Calculated properties

- rock-salt lanthanum monosulphide, +3% equibiaxial strain in (001): PBE+D3(BJ) mean atomic volume 25.9 Å³ per atom [observed: unstrained LaS (Fm-3m): volume 25.08 Å³/atom (diffraction)]
- cubic Laves phase Ir2Sr, -1.5% equibiaxial strain in (001): PET-MAD-S 1.6 (machine-learned potential) mean atomic volume 18.9 Å³ per atom